Task: estimate the DFT (PBEsol) result for Li2TaNbO6 (space group C2) (uniaxial strain ε = -2% along [010]).
Answer: mean atomic volume 12 Å^3/atom

Task: estimate the PET-OMat-S (machine-learned potential) result for TaWRu2 (space group Pmmm) (at 20 GPa).
Answer: mean atomic volume 15 Å^3/atom

Q: What does r2SCAN meta-GGA give for Ta2Nb2V3N7 (space group C2/m) (under biaxial strain of -1.2% in the (001) plane)?
A: The mean atomic volume is 10 Å^3/atom.

Q: What does r2SCAN meta-GGA give for NiPt (space group Pm-3m)?
A: The mean atomic volume is 13 Å^3/atom.

Task: estimate the DFT (PBE) result for Ga2BAs3 (space group P3m1) (under biaxial strain of +2.4% in the (10-10) plane).
Answer: mean atomic volume 21 Å^3/atom

Task: estimate the DFT (PBEsol) result for SrCdOsO4 (space group I4mm).
Answer: mean atomic volume 13 Å^3/atom

Task: estimate the DFT (PBEsol) result for MnZn3SeTe3 (space group Amm2) (P = 1 GPa).
Answer: mean atomic volume 26 Å^3/atom

Q: What does r2SCAN meta-GGA give for SnPbSe2 (space group R-3m)?
A: The mean atomic volume is 28 Å^3/atom.

Q: What does DFT (PBE) give for FeNiO2 (space group Fd-3m) (remark: not the ground state)?
A: The mean atomic volume is 10 Å^3/atom.

In experiments on ZrGeO4 (I41/a), the volume is 10.41 Å³/atom (diffraction).
Q: What does r2SCAN+rVV10 give for ZrGeO4 (space group I-4m2)?
A: The mean atomic volume is 12 Å^3/atom.

Q: What does r2SCAN meta-GGA give for InAg3O2 (space group Cmme)?
A: The mean atomic volume is 18 Å^3/atom.

Task: estimate the MACE-MPA-0 (machine-learned potential) result for PbSrHfNbO6 (space group F-43m) (-1% biaxial strain in the (001) plane).
Answer: mean atomic volume 14 Å^3/atom